First-principles data

DFT (PBE) run on F4FeTl (I4_1/a) finished: volume = 19 Å³ per atom
r2SCAN meta-GGA run on NaLiBa2H6 (R-3m) finished: volume = 14 Å³ per atom
r2SCAN meta-GGA run on 4H-SiC (P63mc) finished: volume = 10 Å³ per atom [measured: SiC (R3m): volume = 10.36 Å³/atom (diffraction)]
r2SCAN meta-GGA run on F4Pd (Cmce), no spin finished: volume = 12 Å³ per atom [measured: F4Pd (Fdd2): volume = 12.57 Å³/atom (diffraction)]
r2SCAN meta-GGA run on B4FeY (Cmmm), no spin finished: volume = 9 Å³ per atom
r²SCAN+U run on FeLiMnO4 (Cc) finished: volume = 10 Å³ per atom
r²SCAN+U run on orthorhombic perovskite CrO3Yb finished: volume = 11 Å³ per atom
r²SCAN+U run on Cs2FeF4 (I4/mmm) finished: volume = 19 Å³ per atom
r2SCAN meta-GGA run on F3OV2 (Cmcm) finished: volume = 12 Å³ per atom
DFT (PBE) run on TiCrCo2 (Fm-3m) finished: volume = 12 Å³ per atom
r2SCAN meta-GGA run on F6LuNp (Pmn2_1) finished: volume = 13 Å³ per atom
r²SCAN+rVV10 run on Pb4S4SnTe (R3m) finished: volume = 27 Å³ per atom
r2SCAN meta-GGA run on Cs2HgTe (Fm-3m) finished: volume = 46 Å³ per atom
r²SCAN+U run on AgF5NiTl2 (P4/mmm) finished: volume = 16 Å³ per atom
r²SCAN+U run on FeMn2O6 (P2) finished: volume = 10 Å³ per atom
r2SCAN meta-GGA run on CaFe2S4 (C2/c) finished: volume = 24 Å³ per atom
r²SCAN+rVV10 run on Au2Cl6CsRb (I-4m2) finished: volume = 29 Å³ per atom
r2SCAN meta-GGA run on Li4O8Ti3 (C2) finished: volume = 10 Å³ per atom
HSE06 hybrid DFT run on GdLiO8W2 (P2/c) finished: volume = 13 Å³ per atom
r²SCAN+rVV10 run on AgFPbSe (Cmme) finished: volume = 21 Å³ per atom
r²SCAN+rVV10 run on MgSe4Y2 spinel finished: volume = 28 Å³ per atom
r2SCAN meta-GGA run on BaCu2O2 (C222) finished: volume = 20 Å³ per atom [measured: BaCu2O2 (I41/amd): volume = 16.48 Å³/atom (diffraction)]
r²SCAN+rVV10 run on Sc3CNF2 (P21/m) finished: volume = 12 Å³ per atom
r²SCANh run on MgO4Zn3 (Pm-3m) finished: volume = 10 Å³ per atom